Calculated properties

Q: What does rVV10 give for I2Br [C2] (+2% uniaxial strain along [010])?
A: The mean atomic volume is 39.5 Å^3/atom.

Q: What does G0W0+BSE give for Cs2H2FBr3 [Fmm2] (on the lattice of Cs2H2FCl3)?
A: The binding energy of the first direct exciton is 0.709 eV, the excitation energy of the lowest-lying bright excitonic state is 5.975 eV and the RI at 589 nm (incl. excitons) is 1.721.

Q: What does SevenNet-l3i5+D3(BJ) (machine-learned potential) give for SrLiSb [P63/mmc]?
A: The elastic modulus C44 is 25.34 GPa, the Voigt-Reuss-Hill Poisson ratio ν_VRH is 0.258, the polycrystalline longitudinal sound velocity is 3.885 km/s, the polycrystalline shear wave velocity is 2.219 km/s and the Debye temperature ΘD from the average sound velocity is 245.1 K.

Task: estimate the RPA@r2SCAN result for GaNb2TiC3 [R3m].
Answer: formation energy per atom -0.12 eV atom⁻¹

Q: What does hybrid DFT (HSE06) give for NbSiBi [P4/nmm]?
A: The formation energy per atom is -0.29 eV atom⁻¹.

Task: estimate the DFT (PBEsol) result for AlCd2LiSe4 [I-4] (at 2 GPa).
Answer: mean atomic volume 24.2 Å^3/atom

Q: What does SCAN+rVV10 give for TaP [Pnma]?
A: The mean atomic volume is 15.9 Å^3/atom.

Q: What does MS2 give for ordered Mg0.25Zn0.75O [P-4m2]?
A: The calculated electronic band gap is 1.21 eV.
Experimentally, Mg0.25Zn0.75O (alloy, wurtzite, P63mc) has a band gap of 3.8 eV (film, 300 K, optical absorption).